DFT results

Task: estimate the HSE06 hybrid DFT result for Ca3Sr3SeTeS4 (space group C2).
Answer: mean atomic volume 27.4 A^3/atom

Task: estimate the DFT (PBEsol) result for MnP-type WP (space group Pnma).
Answer: mean atomic volume 14.3 A^3/atom
In experiments on WP (Pnma), the volume is 14.39 Å³/atom (diffraction).

Q: What does DFT (PBEsol) give for WTiHf2C4 (space group C2/m)?
A: The mean atomic volume is 11.1 A^3/atom.

Q: What does PET-OMat-S (machine-learned potential) give for MoWCr10 (space group P-1)?
A: The mean atomic volume is 12.4 A^3/atom.

Task: estimate the PET-OMat-S (machine-learned potential) result for V3Ir3Ge2Si (space group P-62m).
Answer: mean atomic volume 14.7 A^3/atom

Q: What does HSE06 hybrid DFT give for Al3NiHf2 (space group R-3m)?
A: The mean atomic volume is 16.2 A^3/atom.

Task: estimate the PET-OMat-S (machine-learned potential) result for L10 FePt (space group P4/mmm) (at 2 GPa).
Answer: mean atomic volume 12.9 A^3/atom
Measurements on FePt (P4/mmm) at ambient pressure find a volume of 13.70 Å³/atom (diffraction).

Task: estimate the r2SCAN+rVV10 result for MnRbFrF5 (space group Pmmm).
Answer: mean atomic volume 20.1 A^3/atom

Task: estimate the rVV10 result for Mo2VPd2Se10 (space group P-3m1).
Answer: mean atomic volume 21.5 A^3/atom

Task: estimate the MS2 result for ZrAgGe (space group P4/nmm).
Answer: mean atomic volume 18.0 A^3/atom

Q: What does PET-MAD-S 1.6 (machine-learned potential) give for Mg3CdS3Se (space group Amm2)?
A: The mean atomic volume is 24.2 A^3/atom.

Task: estimate the DFT (PBEsol) result for Rb2TeSeS4 (space group P1) (+1.2% uniaxial strain along [001]).
Answer: mean atomic volume 30.5 A^3/atom